DFT results

rock-salt PbTe (Fm-3m)
functional: LDA
calculated widest gap near the Fermi level: 0.633 eV
calculated gap between filled and empty levels: 0.633 eV
experiment: band gap = 0.19 eV (rock salt, 4 K, earlier experiment)

monoclinic PbTiO₃ (lead(II) titanate) (Pm), substitutional Bi impurity at the Pb site, site fraction 1/6
functional: PBE
calculated widest gap near the Fermi level: 2.186 eV
calculated gap between filled and empty levels: 0.000 eV

Sn₂SeS₃, 2D sheet
functional: r2SCAN
calculated widest gap near the Fermi level: 1.524 eV
calculated gap between filled and empty levels: 1.524 eV

PbSnSTe (R3m), neutral Te vacancy, 28-atom cell
functional: HSE06
calculated widest gap near the Fermi level: 0.511 eV
calculated gap between filled and empty levels: 0.000 eV
largest spin moment on one atom: 0.000 μB

monoclinic Cu₂Ga₂S₃Se (C2), neutral antisite Cu on the Ga sublattice, 32-atom supercell
functional: PBEsol+D3(BJ)
calculated widest gap near the Fermi level: 0.793 eV
calculated gap between filled and empty levels: 0.000 eV
experiment: undoped CuGaS1.5Se0.5 (alloy, I-42d): optical gap = 2.14 eV (absorption)

InGaPAs (I212121), Se substituting for As, 1 in 8
functional: r2SCAN
calculated widest gap near the Fermi level: 0.870 eV
calculated gap between filled and empty levels: 0.000 eV

InAl3N4 (P3m1)
functional: PW91
calculated widest gap near the Fermi level: 1.335 eV
calculated gap between filled and empty levels: 1.335 eV

cubic rubidium trifluorocadmate, substitutional K impurity at the Rb site, site fraction 1/8
functional: PBE
calculated widest gap near the Fermi level: 3.101 eV
calculated gap between filled and empty levels: 3.101 eV

cubic Cu₂O (red copper oxide) (Pn3̄m), substitutional N impurity at the O site, site fraction 1/8
functional: PBEsol
calculated widest gap near the Fermi level: 0.601 eV
calculated gap between filled and empty levels: 0.000 eV
experiment: undoped Cu2O (Pn-3m): band gap = 2.02 eV

Cd₂HgCl₆, neutral Cl vacancy (next to 3 Cd) in a sheet, 27-atom supercell
functional: PBE
calculated widest gap near the Fermi level: 2.435 eV
calculated gap between filled and empty levels: 0.000 eV

orthorhombic Ge₃Si₃N₈ (Imm2), substitutional Sb impurity at the Ge site (6-fold site), site fraction 1/6
functional: LDA
calculated widest gap near the Fermi level: 1.815 eV
calculated gap between filled and empty levels: 0.000 eV

orthorhombic Ca₂BiNbO₆ (Amm2), substitutional Sr impurity at the Ca site, site fraction 1/8
functional: r2SCAN+rVV10
calculated widest gap near the Fermi level: 3.340 eV
calculated gap between filled and empty levels: 3.340 eV

MoWSe4 (P-3m1)
functional: LDA
calculated widest gap near the Fermi level: 0.740 eV
calculated gap between filled and empty levels: 0.740 eV
experiment: Mo0.5W0.5Se2 (monolayer, P63/mmc): optical gap = 1.57 eV (monolayer, 300 K, photoluminescence)

rutile TiO2 (P42/mnm), under -1.2% of biaxial strain in the (001) plane
functional: PBEsol
calculated widest gap near the Fermi level: 1.825 eV
calculated gap between filled and empty levels: 1.825 eV
experiment: unstrained TiO2 (rutile, P42/mnm): band gap = 3.02 eV

orthorhombic W₂SSe₃ (Pmn2₁), neutral antisite S on the W sublattice (next to 6 Se), 24-atom supercell
functional: r2SCAN+D3(BJ)
calculated widest gap near the Fermi level: 0.357 eV

monoclinic ScInAl₂N₄ (Pm)
functional: AM05
calculated widest gap near the Fermi level: 2.205 eV
calculated gap between filled and empty levels: 2.205 eV